N2TaZr (space group P-6m2) by PET-MAD-S 1.6 (machine-learned potential) → c44 176.4 GPa
Pd (space group Fm-3m) by DFT-r2SCAN → c44 61.82 GPa; vs experiment: C44 = 71.37 GPa (single crystal, 293 K, ultrasonic)
wurtzite ZnO (space group P63mc) by CHGNet 0.3.0 (machine-learned potential) → c44 30.14 GPa, Poisson's ratio from the Hill-averaged bulk and shear moduli 0.377, isotropic aggregate V_P 5.505 km/s, transverse sound velocity v_t of the polycrystalline aggregate 2.450 km/s, Debye temperature from elastic constants 355.6 K; vs experiment: C44 = 42 GPa (wurtzite), Poisson's ratio = 0.34, longitudinal speed of sound = 6.4 km/s (zincite), transverse speed of sound = 2.84 km/s (293 K), Debye temperature = 419 K (298 K, from elastic constants, sound velocities)
CSi7 (space group P-4m2) by PET-OMat-S (machine-learned potential) → c44 79.04 GPa, Poisson's ratio from the Hill-averaged bulk and shear moduli 0.234, Vickers hardness (empirical model) 9.840 GPa, isotropic aggregate V_P 8.731 km/s, transverse sound velocity v_t of the polycrystalline aggregate 5.141 km/s, Debye temperature from elastic constants 652.6 K
WZ InP by CHGNet 0.3.0 (machine-learned potential) → c44 13.30 GPa, Poisson's ratio from the Hill-averaged bulk and shear moduli 0.367, Vickers hardness (empirical model) 1.752 GPa, isotropic aggregate V_P 3.474 km/s, transverse sound velocity v_t of the polycrystalline aggregate 1.591 km/s, Debye temperature from elastic constants 179.3 K; vs experiment: InP (F-43m): microindentation hardness = 4.1 GPa, transverse speed of sound = 3.1 km/s; InP (zincblende, F-43m): Poisson's ratio = 0.37 (single crystal, 300 K, stress and strain within (111) plane, derived from measured elastic constants, ultrasound velocity), longitudinal speed of sound = 5.13 km/s (300 K), Debye temperature = 321 K (300 K)
face-centered cubic Au by AM05 → c44 37.10 GPa, Poisson's ratio from the Hill-averaged bulk and shear moduli 0.431, isotropic aggregate V_P 3.267 km/s, transverse sound velocity v_t of the polycrystalline aggregate 1.137 km/s, Debye temperature from elastic constants 149.9 K; vs experiment: C44 = 42 GPa (cubic, single crystal, 296.5 K), Poisson's ratio = 0.42 (fcc), longitudinal speed of sound = 3.24 km/s (polycrystal, 295 K), transverse speed of sound = 1200 m/s (293 K, hard drawn), Debye temperature = 164 K (calorimetric, low temperature)
Ca2TiSiO6 (space group P4/mmm) by rigid-ion Morse (force field) → c44 151.5 GPa
AgNaO (space group R3m) by MACE-MPA-0 (machine-learned potential) → c44 21.96 GPa
Ta3Zr2C5 (space group I4/mmm) by PET-MAD-S 1.6 (machine-learned potential) → c44 114.0 GPa, Poisson's ratio from the Hill-averaged bulk and shear moduli 0.232, isotropic aggregate V_P 6.331 km/s, transverse sound velocity v_t of the polycrystalline aggregate 3.739 km/s, Debye temperature from elastic constants 540.6 K
IrRhAl2 (space group P4/mmm) by MACE-MPA-0 (machine-learned potential) → c44 125.4 GPa, Poisson's ratio from the Hill-averaged bulk and shear moduli 0.297, isotropic aggregate V_P 5.922 km/s, transverse sound velocity v_t of the polycrystalline aggregate 3.182 km/s, Debye temperature from elastic constants 443.4 K
Ga2PAs (space group P3m1), on the lattice of Al2PAs by GFN1-xTB (tight binding) → c44 29.61 GPa, Poisson's ratio from the Hill-averaged bulk and shear moduli 0.321, isotropic aggregate V_P 5.464 km/s, transverse sound velocity v_t of the polycrystalline aggregate 2.803 km/s, Debye temperature from elastic constants 336.4 K
CaFe2O6Ti (space group R3) by MACE-MPA-0 (machine-learned potential) → c44 55.15 GPa, Poisson's ratio from the Hill-averaged bulk and shear moduli 0.329, isotropic aggregate V_P 7.404 km/s, transverse sound velocity v_t of the polycrystalline aggregate 3.741 km/s, Debye temperature from elastic constants 554.5 K